DFT results

1. Mo₂NbHf₃N₆ in R3, W dopant on a Nb site (W(Nb)), substituted fraction x = 1/4: r²SCAN mean density of states in a window of roughly ±0.4 eV centred on EF 0.252 states/eV per atom
2. wurtzite-derived Mg₂PN₃, Ir dopant on a Mg site (Ir(Mg)), substituted fraction x = 1/12: r²SCAN substitution energy E_sub 5.68 eV
3. H₂CuSeO₅ in P1̄: HSE06 computed energy gap between occupied and unoccupied states 3.918 eV, largest single-site spin moment (m_max) 0.801 Bohr magnetons
4. Si4CGe3 in I-42m, (100) surface, 13.1 Å film: HSE12s+SOC computed bandgap 0.39 eV
5. In3FeIr4O14 in R-3m: PBEsol (remark: doubtful: the cell and its end members may not have kept one structure) enthalpy of mixing ΔH_mix from the Fd3̄m end members In₂Ir₂O₇ and Fe₂Ir₂O₇ -12.49 meV per atom
6. β-CdUO₄, (010)-oriented surface, thickness t = 10.6 Å: SOGGA (remark: doubtful: it includes the strain energy of another functional's geometry) γ_surf 0.31 J/m²
7. MoV₆, (100) thin film, approximately 9 Å thick, {332} in cubic notation, with titanium replacing the outermost vanadium: r²SCAN vacuum work function 3.47 eV
8. AlCu₂BSe₄ in I4̄, Ni dopant on a B site (Ni(B)), substituted fraction x = 1/4: PET-OMat-S (machine-learned potential) substitution energy E_sub -0.06 eV
9. MgZrO3 in R-3, Li substituting for Mg, 1 in 8: r2SCAN+D3(BJ)-ATM net spin magnetization integrated over the cell 1 Bohr magnetons, largest single-site spin moment (m_max) 0.124 Bohr magnetons
10. ordered Cd₀.₂Hg₀.₆Zn₀.₂Te in C2: LDA computed energy gap between occupied and unoccupied states 0.000 eV
11. Ni₆Y₂B in Fm3̄m, (111)-oriented surface, thickness t = 4.5 Å: HSE06 computed bandgap 0.00 eV
12. orthorhombic antiperovskite Sr₃SiO, (001)-oriented surface, thickness t = 7.0 Å: HSE12s computed direct band gap 0.353 eV [expt.: bulk Sr3SiO (Pnma): band gap 0.84 eV (powder, diffuse reflectance)]